At the rev-vdW-DF2 level, La2W4PbSiGe2C2 (I4mm) shows a ΔHf of -0.14 eV/atom. According to PET-OMat-S (machine-learned potential), In4GaAs3Sb2 (R3m) (at 6 GPa) (remark: without LO-TO splitting) has a top zone-centre optical mode of 234 1/cm. At the r²SCAN+D3(BJ) level, Li2H4O2BrI (Pmm2) (-0.5% strain applied along the [001] axis) shows a strain energy of 0.040 meV per atom and a uniaxial tensile stress (negative in compression) of -0.181 GPa. At the TASK level, YGaAl3N5 (Imm2) shows an orientationally averaged effective hole mass (harmonic average) of 1.201 m₀. According to r2SCAN, chalcopyrite AgTlSe2 (I-42d) has a softest optical mode frequency at q = 0 (negative if unstable) of 23.92 1/cm. According to r2SCAN, Li2AgAuTiS4 (I222) has a CBM effective mass of 0.62 m₀. According to SOGGA, YSi2 (P6/mmm) (+1.6% uniaxial strain along [0001]) (remark: doubtful) has a strain energy of 2.013 meV per atom. According to LDA, TiNi4Al5 (P4/mmm) (lattice parameters set to CoNi4Al5 values) has an electronic density of states near the Fermi level (within about 0.2 eV) of 0.437 states/eV per atom. According to PET-OMat-S (machine-learned potential), Ti2Pd2Zn2InAl (P-4m2) has a ΔHf of -0.43 eV/atom. At the HSE12 level, Sn2S (P63/mmc) shows a softest optical mode frequency at q = 0 (negative if unstable) of -39.94 1/cm. At the r2SCAN level, TiCrNiAl (F-43m) (-1.2% strain applied along the [001] axis) (remark: doubtful: the gap is so narrow that the bands may be crossed or inverted) shows a calculated VBM–CBM gap of 0.08 eV. At the r2SCAN level, AgF2H (P6_3/mmc) (remark: without LO-TO splitting) shows a top zone-centre optical mode of 2018 1/cm. At the HSE12s+SOC level, In2BBi3 (Cm) shows an electronic density of states near the Fermi level (within about 0.2 eV) of 0.438 states/eV per atom. In experiments on Au3In (Pmmn) at ambient pressure, the volume is 17.98 Å³/atom (diffraction). According to rMS-RPBEl, ε-Au3In (3 GPa) has a volume of 17.7 Å³ per atom. According to SevenNet-0 (machine-learned potential), CsTaOCl4 (C2) has a ΔHf of -1.96 eV/atom. According to HSE06, Sr2MgCu (P4mm) (on the lattice of Sr2MgAg) (remark: doubtful) has an average electron speed at the Fermi level of 5.661 10⁵ m/s.